{"compound": "rhombohedral Cd5S2SeTe2", "space_group": "R3m, rhombohedral", "system": "(11-20) face, t_film = 4.3 Å", "method": "DFT-PBEsol", "computed smallest direct gap [eV]": 1.967}
{"compound": "monoclinic Rh3LiNa2O6", "space_group": "C2/m, monoclinic", "method": "revPBE", "computed smallest direct gap [eV]": 1.441}
{"compound": "orthorhombic Cd3MgO4", "space_group": "Amm2, orthorhombic", "system": "(010) face, t_film = 13.0 Å", "method": "DFT-HSE06", "computed smallest direct gap [eV]": 1.644}
{"compound": "tetragonal In2CdSe4", "space_group": "I-42m, tetragonal", "system": "(101) face, t_film = 10.4 Å", "method": "DFT-PBE", "computed smallest direct gap [eV]": 1.082, "experiment": "bulk In2CdSe4 (pseudocubic, P-42m): smallest direct gap 1.72 eV (300 K, optical)"}
{"compound": "trigonal Al3GaN4", "space_group": "P3m1, trigonal", "system": "(11-20) face, t_film = 7.9 Å", "method": "rSCAN", "computed smallest direct gap [eV]": 2.740, "experiment": "Al0.75Ga0.25N (alloy, wurtzite, P63mc): band gap 5.25 eV (film, 300 K, deep-UV photoluminescence)"}
{"compound": "HfZrSe4", "space_group": "C2/m", "method": "HSE06@PBE", "computed smallest direct gap [eV]": 1.229}
{"compound": "trigonal Li5NaP2", "space_group": "P3m1, trigonal", "system": "(11-20) face, t_film = 6.5 Å", "method": "DFT-PBEsol", "computed smallest direct gap [eV]": 0.938}
{"compound": "orthorhombic CdSb", "space_group": "Pbca, orthorhombic", "system": "(010) face, t_film = 12.4 Å", "method": "DFT (LDA)", "computed smallest direct gap [eV]": 0.654}
{"compound": "corundum-type In2O3", "space_group": "R-3c, rhombohedral", "system": "(0001) face, t_film = 9.7 Å", "method": "HSE06@PBE", "computed smallest direct gap [eV]": 2.862, "experiment": "bulk In2O3 (Ia-3): optical gap 3.7 eV (roughly, the onset of strong absorption, above a weak onset, at an unstated temperature)"}
{"compound": "monoclinic TiHfO4", "space_group": "P2/c, monoclinic", "system": "(001) face, t_film = 10.2 Å", "method": "DFT-PBEsol", "computed smallest direct gap [eV]": 2.773}
{"compound": "Be3CdS3Se", "space_group": "R3m", "system": "(11-20) surface, 3.6 Å film", "method": "DFT-r2SCAN", "computed smallest direct gap [eV]": 3.665}
{"compound": "rhombohedral YKF4", "space_group": "R-3m, rhombohedral", "system": "(11-20) face, t_film = 7.9 Å", "method": "DFT-PBEsol", "computed smallest direct gap [eV]": 6.489}
{"compound": "2H-NbLiS2", "method": "DFT-PBE", "computed smallest direct gap [eV]": 1.652}
{"compound": "tetragonal RbCs2I3", "space_group": "I4/mmm, tetragonal", "system": "(110) face, t_film = 3.8 Å", "method": "HSE06@PBE", "computed smallest direct gap [eV]": 4.718}
{"compound": "orthorhombic HfO2", "space_group": "Pbca, orthorhombic", "method": "DFT-r2SCAN", "computed smallest direct gap [eV]": 4.561, "experiment": "HfO2 (monoclinic, P21/c): smallest direct gap 5.61 eV (powder, 300 K, diffuse reflectance)"}
{"compound": "orthorhombic GaInP2", "space_group": "Pmn21, orthorhombic", "method": "PBE0@PBE", "computed smallest direct gap [eV]": 2.514, "experiment": "Ga0.5In0.5P (alloy, F-43m): band gap 1.9 eV (298 K, direct, random alloy (disordered Ga/In))"}
{"compound": "orthorhombic SnO", "space_group": "Pmn21, orthorhombic", "system": "nanosheet, 2-layer stack", "method": "GLLB-SC", "computed smallest direct gap [eV]": 3.793, "experiment": "bulk SnO (P4/nmm): smallest direct gap 2.5 eV"}
{"compound": "tetragonal SnPbO2", "space_group": "P4/nmm, tetragonal", "system": "nanosheet, 1 ML", "method": "PBE+D3(BJ)", "computed smallest direct gap [eV]": 2.536}
{"compound": "rhombohedral ZnPbSeTe", "space_group": "R3m, rhombohedral", "method": "DFT-HSE06", "computed smallest direct gap [eV]": 1.183}
{"compound": "InAl3N4", "space_group": "P3m1", "system": "(11-20) surface, 8.0 Å film", "method": "HSEsol", "computed smallest direct gap [eV]": 2.509}
{"compound": "BeO", "space_group": "P42/mnm", "system": "(100) surface, 11.5 Å film", "method": "HSEsol", "computed smallest direct gap [eV]": 7.202, "experiment": "bulk BeO (wurtzite, P63mc): band gap 10.5 eV (approximate value)"}
{"compound": "GaAs", "system": "thin film exposing the (110) face, ~10 Å thick", "method": "DFT-r2SCAN", "computed smallest direct gap [eV]": 1.308}
{"compound": "Si3C5", "space_group": "Cm", "system": "sheet, 2 layers", "method": "rev-vdW-DF2", "computed smallest direct gap [eV]": 0.701}
{"compound": "tetragonal CdTeMoO6", "space_group": "P-421m, tetragonal", "method": "WC", "computed smallest direct gap [eV]": 2.972, "experiment": "band gap 3.59 eV (tetragonal)"}